DFT results

CuS<sub>2</sub>C<sub>2</sub>O<sub>6</sub>F<sub>6</sub> in P-1, #2, uniaxial strain ε = -0.5% along [010]
functional: HLE16
maximum local spin moment: 0.565 Bohr magnetons

Zn<sub>2</sub>SnGeN<sub>4</sub> in Pmn2<sub>1</sub>, #31, ε<sub>biax</sub> = +2.25% in the (010) plane
functional: HSE06 hybrid DFT
calculated bandgap: 1.82 eV

BaCuBiS<sub>3</sub> in P2<sub>1</sub>/m, #11, [010] axis strained by +1.5%, remaining dimensions unchanged
functional: MACE-MPA-0 (machine-learned potential)
E<sub>strain</sub>: 1.555 meV/atom
uniaxial tensile stress (negative in compression): 1.256 GPa

NaB<sub>6</sub>C in Amm2, #38, ε<sub>biax</sub> = +3% in the (001) plane
functional: DD-r2SCANH
remark: doubtful: the k-points may have missed a band edge, or a crossing of bands
calculated bandgap: 2.46 eV

Sr<sub>3</sub>Bi<sub>2</sub>Se<sub>4</sub>Te<sub>2</sub> in R-3m, #166, constrained to the Sr<sub>3</sub>Bi<sub>2</sub>S<sub>4</sub>Te<sub>2</sub> lattice
functional: SevenNet-l3i5+D3(BJ) (machine-learned potential)
single-crystal elastic constant C44: 38.37 GPa
Poisson's ratio (Voigt–Reuss–Hill average): 0.339

IrMgIn<sub>3</sub> in Pm-3m, #221
functional: DFT-LDA
calculated bandgap: 0.00 eV

Ta<sub>4</sub>Ir<sub>5</sub>Sb<sub>5</sub> in I-4, #82
functional: MACE-MPA-0+D3(BJ) (machine-learned potential)
bulk modulus B: 179 GPa

TiRhCoZn in F-43m, #216
functional: SevenNet-0 (machine-learned potential)
bulk modulus B: 174 GPa

In2Ga2N3As in P3m1, -1.6% uniaxial strain along [0001]
functional: PET-OMAD-S (machine-learned potential)
atomic volume: 15.9 Å^3/atom

MnNi<sub>7</sub> in P-6m2, #187
functional: MACE-MPA-0 (machine-learned potential)
remark: without LO-TO splitting
highest Γ-point phonon frequency: 276 1/cm

Fe<sub>10</sub>InSn in C2/m, #12
functional: r2SCAN meta-GGA
N(E) within ~0.4 eV of E<sub>F</sub>: 0.627 states/eV per atom
spin polarisation in the vicinity of the Fermi level: -48.18 %
maximum local spin moment: 2.857 Bohr magnetons

Ag<sub>9</sub>Pt in Pmmm, #47
functional: DFT (PBEsol)
remark: without LO-TO splitting
highest Γ-point phonon frequency: 179 1/cm

CdZn2Se2Te in P3m1, on the lattice of MgZn2Se2Te
functional: r2SCAN meta-GGA
reciprocal of the direction-averaged inverse hole effective mass: 0.309 mₑ

TlGaSSe in P6<sub>3</sub>mc, #186, uniaxial strain ε = +2.4% along [11-20]
functional: GAM
calculated bandgap: 0.34 eV

tantalum arsenide in I4<sub>1</sub>md, #109, +1.8% [110]/[001] shear strain
functional: DFT-LDA
E<sub>strain</sub>: 1.540 meV/atom
stress in shear: 1.617 GPa

Hf<sub>2</sub>TiS<sub>4</sub>Se<sub>2</sub> in P3m1, #156
functional: r2SCAN+D3(BJ)
remark: doubtful: the gap is so narrow that the bands may be inverted
electron effective mass m*: 0.49 mₑ

KRhSe<sub>2</sub> in R-3m, #166, uniaxial strain ε = -2% along [0001]
functional: MVS
reciprocal of the direction-averaged inverse hole effective mass: 1.281 mₑ

Ga4Al3Sb4As3 in Imm2
functional: TASK
remark: doubtful
electron effective mass m*: 0.12 mₑ

alpha-carbon monoxide
functional: HSE06+D3
cell parameter a: 5.607 Å
ρ<sub>calc</sub>: 1.055 g/cm3
average nearest-neighbor distance: 1.131 Å
measured: a = 5.64 Å (X-ray diffraction), density 1.05 g/cm³ (solid, corrected to 0 K)

SrMgAl<sub>3</sub> in I-4m2, #119
functional: HISS
N(E) within ~0.2 eV of E<sub>F</sub>: 0.216 states/eV per atom
Hill-averaged shear modulus G<sub>H</sub>: 41.44 GPa
Hill Young's modulus E<sub>H</sub>: 98.16 GPa
single-crystal elastic constant C11: 89.62 GPa
single-crystal elastic constant C12: 32.54 GPa
single-crystal elastic constant C13: 26.93 GPa

Cu<sub>2</sub>HgSnS<sub>2</sub>Se<sub>2</sub> in P1, #1, pressure: 1 GPa
functional: PET-OMat-S (machine-learned potential)
atomic volume: 23.2 Å^3/atom

MgTl<sub>2</sub>SiTeSe<sub>3</sub> in Cm, #8
functional: DFT-LDA
electron effective mass m*: 0.27 mₑ

Ge3Si7 in Cm
functional: LAK
remark: doubtful: it includes the strain energy of another functional's geometry
E<sub>form</sub>: 0.03 eV atom⁻¹

Sn2H2Cl4 in P21/c, at 2 GPa
functional: r2SCAN+rVV10
reciprocal of the direction-averaged inverse hole effective mass: 1.454 mₑ

Mg<sub>4</sub>PdCu<sub>3</sub> in P4/mmm, #123
functional: r2SCAN meta-GGA
atomic volume: 15.3 Å^3/atom

CsZrI3 in P63/mmc
functional: r2SCAN meta-GGA
N(E) within ~0.2 eV of E<sub>F</sub>: 0.592 states/eV per atom

Hf<sub>4</sub>ZrTiS<sub>2</sub>Se<sub>10</sub> in P1, #1
functional: MACE-MPA-0+D3(BJ) (machine-learned potential)
atomic volume: 23.0 Å^3/atom

LiICl<sub>2</sub> in P6<sub>3</sub>/mmc, #194, pressure: 1 GPa
functional: HSE06 hybrid DFT
cell parameter a: 3.992 Å
unit-cell parameter c: 15.17 Å
ρ<sub>calc</sub>: 3.249 g/cm3
average nearest-neighbor distance: 2.562 Å
minimum first-shell distance around Li: 2.622 Å
maximum distance from Li to its first-shell neighbors: 2.622 Å

ZrCuGe<sub>2</sub> in P4/nmm, #129
functional: SCAN
calculated bandgap: 0.00 eV

C12H12N2Te2 in P-1, -1.5% uniaxial strain along [001]
functional: PET-OMAD-S+D3(BJ) (machine-learned potential)
E<sub>strain</sub>: 0.107 meV/atom
uniaxial tensile stress (negative in compression): -0.202 GPa

La<sub>2</sub>LuAg in I4/mmm, #139
functional: DFT (PBEsol)
ρ<sub>calc</sub>: 8.303 g/cm3
average nearest-neighbor distance: 3.186 Å
cell parameter a: 5.170 Å
unit-cell parameter c: 16.78 Å
average Lu-site bond length (4 nearest neighbors): 3.041 Å

Sr<sub>4</sub>PdAu<sub>3</sub> in Pmm2, #25, uniaxial strain ε = +0.75% along [001]
functional: r2SCAN meta-GGA
cell parameter a: 4.309 Å
b-axis lattice constant: 4.656 Å
unit-cell parameter c: 11.61 Å
ρ<sub>calc</sub>: 7.471 g/cm3
average nearest-neighbor distance: 3.075 Å
minimum first-shell distance around Au: 2.875 Å